We ran HSE on ordered Sr0.5Ca0.5Br (space group R-3m) ([1-100] axis strained uniaxially by -3%) and found that its volume is 43.4 Å³ per atom.
When GaLa2Ge3 (space group C2) is calculated with HSE, the density of states within about 0.4 eV of the Fermi level is 0.339 states/eV per atom.
We ran GGA-PBEsol on Ir2MoZr3 (space group Cmmm) and found that its elastic Debye temperature is 321.7 K.
When argutite (GeO2) is calculated with DFT-LDA, the volume is 9.2 Å³ per atom. In experiments on it, the volume is 9.23 Å³/atom (diffraction).
We ran DFT-LDA on SrLiP (space group P-6m2) (+2.4% biaxial (11-20) strain at constant perpendicular cell length) and found that its energy relative to the unstrained cell is 8.483 meV/atom and its mean in-plane stress, positive in tension is 2.649 GPa.
We ran PET-OMat-S (machine-learned potential) on ordered Mg0.4Cd0.6S (space group R-3m) and found that its energy of formation is -0.87 eV per atom.
We ran OFR2 on Sc3MgN (space group Pm-3m) and found that its energy of formation is -0.91 eV per atom.
When TiHf2N3 (space group Immm) is calculated with HSE, the calculated band gap is 0.00 eV.